MS-B86bl predicts that Cu₄CaP₂ (space group R3̄m) (+0.5% biaxial strain in the (0001) plane) has an average DOS within approximately ±0.2 eV of the Fermi level of 0.197 states/eV per atom.
Experiment gives unstrained TiS3 (monoclinic, P21/m) a highest zone-centre phonon of 556 cm⁻¹ (300 K, Raman spectroscopy). DFT (LDA) gives TiS₃ (space group Cmcm) (+0.75% biaxial strain in the (010) plane) (remark: without LO-TO splitting) a top zone-centre optical mode of 546 cm⁻¹.